First-principles data

compound; symmetry; method; result; measured
Ca2Cu; Pnma; phonons alone in r2SCAN, at 300 K; "r2SCAN electron mean free path at 300 K, including any spin-orbit correction 13.1 nm; ρph(300 K) 16.70 μΩ cm"; -
YZr2N3; I4/mmm; phonons alone in r2SCAN, at 300 K; "r2SCAN electron mean free path at 300 K, including any spin-orbit correction 5.2 nm; resistivity due to phonon scattering at 300 K, calculated with the r2SCAN functional and any correction for spin-orbit interaction 22.60 μΩ cm"; -
B8 aluminium arsenide; -; phonons alone in r2SCAN, at 300 K; "r2SCAN electron mean free path at 300 K, including any spin-orbit correction 9.8 nm; ρph(300 K) 38.65 μΩ cm"; -
Sc3Se4; Cmmm; phonons alone in r2SCAN, at 300 K; "r2SCAN electron mean free path at 300 K, including any spin-orbit correction 9.2 nm; resistivity due to phonon scattering at 300 K, calculated with the r2SCAN functional and any correction for spin-orbit interaction 28.57 μΩ cm"; -
Mo2Ga2C; P63/mmc; phonons alone in r2SCAN, at 300 K; "r2SCAN electron mean free path at 300 K, including any spin-orbit correction 6.5 nm; ρph(300 K) 27.55 μΩ cm"; resistivity 52.5 μΩ cm (polycrystal, 295 K)
Sc5As4S; Immm; phonons alone in r2SCAN, at 300 K; "r2SCAN electron mean free path at 300 K, including any spin-orbit correction 15.4 nm; resistivity due to phonon scattering at 300 K, calculated with the r2SCAN functional and any correction for spin-orbit interaction 17.99 μΩ cm"; -
Ti3TaN4; Pm-3m; the Boltzmann equation for a metal (on r2SCAN's electron-phonon coupling, with PBEsol's spin-orbit correction); "r2SCAN electron mean free path at 300 K, including any spin-orbit correction 2.4 nm; ρph(300 K) 23.84 μΩ cm; r2SCAN resistivity of a square wire of width 8 nm at 300 K, including any spin-orbit correction 28.1 μΩ cm; r2SCAN Drude scattering time τ of electrons at 300 K, including any SOC correction 2.8 fs; resistivity anisotropy ρ_max/ρ_min (r2SCAN, with any spin-orbit correction) 1.00; lowest principal value of ρe-ph at 300 K from r2SCAN with any correction for spin-orbit interaction 23.84 μΩ cm"; -
In5Te6; C2/m; the Boltzmann equation for a metal (on r2SCAN's electron-phonon coupling, with PBEsol's spin-orbit correction); "r2SCAN electron mean free path at 300 K, including any spin-orbit correction 8.0 nm; resistivity due to phonon scattering at 300 K, calculated with the r2SCAN functional and any correction for spin-orbit interaction 38.81 μΩ cm; r2SCAN resistivity of a square wire of width 8 nm at 300 K, including any spin-orbit correction 68.5 μΩ cm; r2SCAN Drude scattering time τ of electrons at 300 K, including any SOC correction 8.5 fs; resistivity anisotropy ρ_max/ρ_min 1.29; ρel-ph (T = 300 K, lowest-resistivity direction) 33.62 μΩ cm"; -
Sc4AsSe3; I4/mmm; phonons alone in r2SCAN, at 300 K; "r2SCAN electron mean free path at 300 K, including any spin-orbit correction 5.6 nm; resistivity due to phonon scattering at 300 K, calculated with the r2SCAN functional and any correction for spin-orbit interaction 27.84 μΩ cm"; -
D03 Cu3Al; -; phonons alone in r2SCAN, at 300 K; "r2SCAN electron mean free path at 300 K, including any spin-orbit correction 16.7 nm; ρph(300 K) 4.42 μΩ cm"; -
Y4Al2O; I4/mmm; phonons alone in r2SCAN, at 300 K; "r2SCAN electron mean free path at 300 K, including any spin-orbit correction 6.5 nm; resistivity due to phonon scattering at 300 K, calculated with the r2SCAN functional and any correction for spin-orbit interaction 112.04 μΩ cm"; -
Zr3N2; R-3c; phonons alone in r2SCAN, at 300 K; "r2SCAN electron mean free path at 300 K, including any spin-orbit correction 5.1 nm; resistivity due to phonon scattering at 300 K, calculated with the r2SCAN functional and any correction for spin-orbit interaction 44.72 μΩ cm"; -
Mg3B5C; Cmmm; phonons alone in r2SCAN, at 300 K; "r2SCAN electron mean free path at 300 K, including any spin-orbit correction 30.5 nm; ρph(300 K) 6.48 μΩ cm"; -
Sc2GaSi; P2_1/m; phonons alone in r2SCAN, at 300 K; "r2SCAN electron mean free path at 300 K, including any spin-orbit correction 6.5 nm; resistivity due to phonon scattering at 300 K, calculated with the r2SCAN functional and any correction for spin-orbit interaction 25.82 μΩ cm"; -
BaPt3Zn2; Cmcm; the Boltzmann equation for a metal (on r2SCAN's electron-phonon coupling, with PBEsol's spin-orbit correction); "r2SCAN electron mean free path at 300 K, including any spin-orbit correction 2.7 nm; resistivity due to phonon scattering at 300 K, calculated with the r2SCAN functional and any correction for spin-orbit interaction 113.38 μΩ cm; r2SCAN resistivity of a square wire of width 8 nm at 300 K, including any spin-orbit correction 135.0 μΩ cm; r2SCAN Drude scattering time τ of electrons at 300 K, including any SOC correction 6.9 fs; resistivity anisotropy ρ_max/ρ_min 1.04; ρel-ph (T = 300 K, lowest-resistivity direction) 111.05 μΩ cm"; -
Co3SnGe2; P-62m; the Boltzmann equation for a metal (on r2SCAN's electron-phonon coupling, with PBEsol's spin-orbit correction); "r2SCAN electron mean free path at 300 K, including any spin-orbit correction 15.7 nm; ρph(300 K) 8.53 μΩ cm; r2SCAN resistivity of a square wire of width 8 nm at 300 K, including any spin-orbit correction 5.2 μΩ cm; r2SCAN Drude scattering time τ of electrons at 300 K, including any SOC correction 28.6 fs; resistivity anisotropy ρ_max/ρ_min (r2SCAN, with any spin-orbit correction) 20.12; lowest principal value of ρe-ph at 300 K from r2SCAN with any correction for spin-orbit interaction 3.13 μΩ cm"; -
MgRhIn; Fdd2; phonons alone in r2SCAN, at 300 K; "r2SCAN electron mean free path at 300 K, including any spin-orbit correction 13.3 nm; resistivity due to phonon scattering at 300 K, calculated with the r2SCAN functional and any correction for spin-orbit interaction 23.13 μΩ cm"; -
ScGeO; P4/nmm; phonons alone in r2SCAN, at 300 K; "r2SCAN electron mean free path at 300 K, including any spin-orbit correction 11.1 nm; resistivity due to phonon scattering at 300 K, calculated with the r2SCAN functional and any correction for spin-orbit interaction 12.82 μΩ cm"; -
InZr2Se4; P2/m; phonons alone in r2SCAN, at 300 K; "r2SCAN electron mean free path at 300 K, including any spin-orbit correction 3.0 nm; resistivity due to phonon scattering at 300 K, calculated with the r2SCAN functional and any correction for spin-orbit interaction 110.30 μΩ cm"; -
LiPd2Be15; P3m1; phonons alone in r2SCAN, at 300 K; "r2SCAN electron mean free path at 300 K, including any spin-orbit correction 10.6 nm; ρph(300 K) 27.63 μΩ cm"; -
MgZrH4; P4/mmm; phonons alone in r2SCAN, at 300 K; "r2SCAN electron mean free path at 300 K, including any spin-orbit correction 8.0 nm; resistivity due to phonon scattering at 300 K, calculated with the r2SCAN functional and any correction for spin-orbit interaction 24.70 μΩ cm"; -
W2RhPt3; Cm; the Boltzmann equation for a metal (on r2SCAN's electron-phonon coupling, with PBEsol's spin-orbit correction); "r2SCAN electron mean free path at 300 K, including any spin-orbit correction 6.9 nm; resistivity due to phonon scattering at 300 K, calculated with the r2SCAN functional and any correction for spin-orbit interaction 16.22 μΩ cm; square-wire resistivity ρ (w = 8 nm, T = 300 K) 11.2 μΩ cm; r2SCAN Drude scattering time τ of electrons at 300 K, including any SOC correction 9.6 fs; resistivity anisotropy ρ_max/ρ_min (r2SCAN, with any spin-orbit correction) 5.63; lowest principal value of ρe-ph at 300 K from r2SCAN with any correction for spin-orbit interaction 8.14 μΩ cm"; -
Zr2ZnIn3; Cmmm; phonons alone in r2SCAN, at 300 K; "r2SCAN electron mean free path at 300 K, including any spin-orbit correction 9.1 nm; resistivity due to phonon scattering at 300 K, calculated with the r2SCAN functional and any correction for spin-orbit interaction 18.93 μΩ cm"; -
Ba3LaO4; C2/m; phonons alone in r2SCAN, at 300 K; "r2SCAN electron mean free path at 300 K, including any spin-orbit correction 7.9 nm; resistivity due to phonon scattering at 300 K, calculated with the r2SCAN functional and any correction for spin-orbit interaction 33.18 μΩ cm"; -